{"compound": "rhombohedral antimony", "system": "-1% biaxial strain in the (0001) plane", "method": "PBEsol", "remark": "without LO-TO splitting", "top optical phonon [cm⁻¹]": 135, "measured": "unstrained Sb (rhombohedral beta-phase (grey arsenic type), R-3m): highest zone-centre phonon 149.2 cm⁻¹ (Raman spectroscopy)"}
{"compound": "trigonal ClNZn2", "space_group": "P3m1", "system": "+3% biaxial strain in the (0001) plane", "method": "LDA", "remark": "without LO-TO splitting", "top optical phonon [cm⁻¹]": 623}
{"compound": "tetragonal lead silicide (Pb3Si7)", "space_group": "I-4m2", "method": "PET-OMat-S (machine-learned potential)", "remark": "without LO-TO splitting", "top optical phonon [cm⁻¹]": 491}
{"compound": "tetragonal Mn-Co-Pt-Pd compound MnCoPt3Pd3", "space_group": "P-4m2", "method": "PET-OMat-S (machine-learned potential)", "remark": "without LO-TO splitting", "top optical phonon [cm⁻¹]": 206}
{"compound": "rutile GeO2", "space_group": "P42/mnm", "system": "started as rutile", "method": "PBEsol", "remark": "without LO-TO splitting", "top optical phonon [cm⁻¹]": 817, "measured": "highest zone-centre phonon 870 cm⁻¹ (rutile, single crystal, B2g, Raman)"}
{"compound": "tetragonal zirconia", "system": "-1.5% biaxial strain in the (100) plane", "method": "PBE", "remark": "without LO-TO splitting", "top optical phonon [cm⁻¹]": 636, "measured": "unstrained ZrO2 (tetragonal, P42/nmc): highest zone-centre phonon 648 cm⁻¹ (powder, Raman spectroscopy)"}
{"compound": "tetragonal Mg3Na2P2S", "space_group": "P4/mmm", "system": "-2.4% biaxial strain in the (001) plane, other dimensions held", "method": "SevenNet-0 (machine-learned potential)", "remark": "without LO-TO splitting", "top optical phonon [cm⁻¹]": 384}
{"compound": "SiSn", "space_group": "Fm-3m", "system": "-0.75% biaxial strain in the (001) plane", "method": "GFN1-xTB (tight binding)", "remark": "without LO-TO splitting", "top optical phonon [cm⁻¹]": 323}
{"compound": "Ru (ruthenium)", "method": "PBEsol", "remark": "without LO-TO splitting", "top optical phonon [cm⁻¹]": 268}
{"compound": "hexagonal ordered Si0.5Ge0.5", "space_group": "P63mc", "system": "-4.5% biaxial strain in the (11-20) plane", "method": "PET-OMAD-S (machine-learned potential)", "remark": "without LO-TO splitting", "top optical phonon [cm⁻¹]": 502, "measured": "Si0.5Ge0.5 (diamond-type random alloy, Fd-3m): highest zone-centre phonon 490 cm⁻¹ (film, 300 K, Raman scattering)"}
{"compound": "CsCl-type MnV", "method": "PBEsol", "remark": "without LO-TO splitting", "top optical phonon [cm⁻¹]": 257}
{"compound": "tetragonal ordered Ge0.5Si0.5S2", "space_group": "I-4", "method": "MACE-MPA-0+D3(BJ) (machine-learned potential)", "remark": "without LO-TO splitting", "top optical phonon [cm⁻¹]": 464}